{"formula": "ordered PbSe0.5Te0.5", "sg": "R-3m", "measured": "PbSe0.5Te0.5 (alloy, Fm-3m): band gap = 0.3 eV (300 K, optical gap)", "xc": "HSE06", "theoretical energy gap [eV]": 0.89}
{"formula": "Mo2NiAl", "sg": "Fm-3m", "case": "at 6 GPa", "xc": "vdW-DF-cx", "theoretical energy gap [eV]": 0.00}
{"formula": "Ca4PtO6", "sg": "R-3c", "xc": "r2SCAN", "theoretical energy gap [eV]": 2.83}
{"formula": "GaBN2", "sg": "Pmm2", "xc": "rev-vdW-DF2", "theoretical energy gap [eV]": 2.25}